| crystal | space group | case | functional | remark | result | observed |
|---|---|---|---|---|---|---|
| Ni4Cu3Zn | No. 139 | (100) facet, 7.9 Å thick film | HSE06 hybrid DFT | doubtful | N(E) within ~0.2 eV of EF 0.403 states/eV per atom | - |
| wolframite-type MgMoO4 | P2/c | Zn substituting for Mo, 1 in 4 | HSE06 hybrid DFT | doubtful: the cell isn't fully relaxed | calculated largest gap near EF 2.236 eV; calculated highest occupied to lowest unoccupied eigenvalue gap 2.236 eV; total spin moment ms of the cell 4 μB; maximum atom-resolved spin moment 0.875 μB | MgMoO4 (C2/m): optical gap = 4.97 eV (the energy at which the edge's Urbach tails converge, from 100 to 500 K, by optical absorption, on a single crystal) |
| Al5BN3As3 | No. 156 | Si_As (site 3 of 3), sublattice concentration 1/12 | MACE-MPA-0 (machine-learned potential) | - | substitution energy 1.03 eV | - |
| ScHfAu4 | No. 12 | (010) facet, 8.8 Å thick film | r2SCAN meta-GGA | - | specific surface energy 1.91 J/m2 | - |
| ordered Ge0.75Si0.25 | No. 143 | neutral V_Si (site 1 of 3), supercell size: 72 atoms, chemical potential limit: Ge-rich | AM05 | doubtful: it includes the strain energy of another functional's geometry | energy of formation 2.26 eV | - |
| NbVW2 | F-43m | neutral Nb-on-W antisite (next to 4 V and 4 W), 32-atom cell | HSE12 | - | N(E) within ~0.4 eV of EF 0.741 states/eV per atom | - |
| CaLaS2 | No. 123 | - | r2SCAN meta-GGA | - | enthalpy of formation -2.42 eV atom⁻¹ | - |
| LaPt6Sb | No. 123 | - | r2SCAN meta-GGA | - | volume per atom 17.7 A^3/atom | - |